Simulation summary

At the r²SCAN level, the (010) surface of BeSnAsP [Cc] shows a surface energy of 0.89 J/m².

At the r²SCAN level, Sn6Cu5Li12Na [P3m1] shows a shear modulus of 29 GPa and a Young's modulus of 72 GPa.

According to HSE06, BaRa4O5 [I4/m] has a calculated band gap of 3.09 eV.

According to r²SCAN, nickel sulphide [P42/m] has a volume of 14.4 Å³ per atom. Measurements on NiS (R3m) find a volume of 13.96 Å³/atom (diffraction).

According to r²SCANh, HfSc15Zn7TlO32 [Cm] has a volume of 12.2 Å³ per atom.

At the r²SCAN level, the V_Fe^0 defect in Pt2FeTi [Pmmn] (in the iron-rich limit) shows a defect formation energy of 1.12 eV.

At the r²SCAN level, V3Mo3Te2Se10 [P31m] shows a volume of 22.7 Å³ per atom.

According to r²SCAN+rVV10, a (102)-oriented surface of CdAcAsSe [Pmmn] has a surface energy of 0.71 J/m².

At the DD-r²SCANH with spin-orbit coupling level, HfMgGe3O9 [R-3] shows a calculated band gap of 7.37 eV.

At the r²SCAN+rVV10 level, rock-salt SnSe [Fm-3m] shows a density of 6.13 g/cm³, an energy above competing phases of 40 meV/atom, a cohesive energy of 3.52 eV/atom and a states at Fermi level of 0.01 per eV per atom. When SnSe (Pnma) is measured, the density is 6.179 g/cm³ and the cohesive energy is 619 kJ/mol (heats of formation).

According to r²SCAN, a (01-18)-oriented surface of Ti4Ga2N3 [R-3m] has a surface energy of 1.40 J/m².

According to r²SCAN, ordered WGe0.25Si1.75 [P4mm] has a density of 10.21 g/cm³, an energy above competing phases of 29 meV/atom, a cohesive energy of 5.95 eV/atom and a states at Fermi level of 0.06 per eV per atom.